[DFT-r2SCAN] CdZn2O3 (Cmc21), (010) surface: surface formation energy = 1.0 J/m^2
[DFT-r2SCAN] LaMgGaO4 (Pnma): mass density = 5.11 g/cm3, formation energy with respect to competing phases = 55 meV per atom, cohesive energy = 5.73 eV/atom
[r2SCAN+rVV10] BaHoAgSe3 (No. 63): mass density = 6.78 g/cm3, formation energy with respect to competing phases = -23 meV per atom
[DD-r2SCANH with spin-orbit coupling] BaZrN2 (No. 129): calculated E_gap = 2.3 eV; vs measured: band gap 1.97 eV (polycrystal, optical absorption edge)
[DFT-r2SCAN] Pr2TiO5 (Pnma): mass density = 5.60 g/cm3, formation energy with respect to competing phases = -22 meV per atom
[r2SCAN+rVV10] half-Heusler ZrNiSn (No. 216): calculated Kane energy EP of the lowest direct interband transition = 1.30 eV
[DFT-r2SCAN] La3NiSi3 (No. 44) (remark: the magnetic order is undecided): largest atomic magnetic moment = 0.09 Bohr magnetons, magnetization = 0.04 T, Fermi-level spin polarization magnitude = 21 %
[DFT-r2SCAN] TiTa6Nb2 (P-3m1): mass density = 13.61 g/cm3, formation energy with respect to competing phases = 24 meV per atom, cohesive energy = 7.19 eV/atom, DOS at the Fermi level = 1.26 per eV per atom
[r2SCAN+U] Ba3Y2Cu2PtO10 (No. 12): shear modulus = 56 GPa, Young's modulus of elasticity = 144 GPa
[HSEsol] ordered Mg0.75Cd0.25Te (No. 215): V/N = 33 Å³ per atom
[DFT-r2SCAN] Hf2Pd(312) (No. 140): surface formation energy = 1.9 J/m^2
[r2SCAN+D4] Sb4Te2Se(10-14) (No. 166): surface formation energy = 0.5 J/m^2